Calculated properties

Measurements on ZrO2 (tetragonal, P42/nmc) find a mean surface energy of 0.9 J/m² (powder, nanostructure, surface enthalpy, nanocrystalline, area from XRD crystallite size, oxide melt solution calorimetry). Within SevenNet-0 (machine-learned potential), the t-ZrO₂ (100) surface (10.8 Å film) is found to have a surface formation energy of 0.94 J/m2. Within PET-OMat-S (machine-learned potential), BaCaW2O8 (space group I-4) is found to have a volume of 15.7 Å³ per atom. A (110) film of CeHfN2 (about 7 Å thick ({100} on the underlying cubic axes)) was studied in DFT-LDA, where its workfunction equals 2.16 eV. Within DFT (PBEsol), Hf substituting for Zr in Zr2Si (space group I4/mcm) (1 in 16) is found to have a substitution energy of 0.08 eV. Within DFT (PBE), substitutional Nb on the Ta site in hexagonal BaTaS₃ (space group P6₃/mmc) (25% Nb) (remark: doubtful) is found to have a DOS near E_F (about ±0.4 eV) of 0.278 states/eV per atom. monoclinic Hf₅CP₂N₂ (space group Cm) was studied in LAK, where its DOS near E_F (about ±0.4 eV) equals 0.300 states/eV per atom. Within DFT (PBEsol), monoclinic InGaAl₂O₆ (space group Cm) is found to have a mean Ga–neighbor distance (4 nearest neighbors) of 1.979 Å and a mean In–neighbor distance (4 nearest neighbors) of 1.996 Å. trigonal MgGeN₂ (space group P3m1) was studied in DFT (PBEsol), where its C44 equals 53.76 GPa, its isotropic Poisson ratio (VRH) equals 0.284, its polycrystalline longitudinal sound velocity equals 7.379 km/s, its aggregate shear-wave velocity V_S equals 4.054 km/s and its elastic Debye temperature θ_D equals 587.2 K. The neutral Cr vacancy in a sheet of GeCrTe₃ (30-atom cell) was studied in r2SCAN meta-GGA, where its vertical height h between the lowest and highest atoms equals 3.755 Å, its average outward relaxation of the first-neighbor shell around the defect equals 0.195 Å and its maximum atomic displacement in the host lattice equals 0.200 Å. Within revPBE, tetragonal ZrMoTe₈ (space group P422) is found to have a DOS near E_F (about ±0.2 eV) of 0.315 states/eV per atom. L12 AlCu₃ (space group Pm-3m) was studied in r2SCAN meta-GGA, where its volume equals 12.1 Å³ per atom. In the lab, PbS (Fm-3m) shows a volume of 25.86 Å³/atom (120 K, diffraction). Within SevenNet-0 (machine-learned potential), galena (PbS) is found to have a volume of 27.1 Å³ per atom.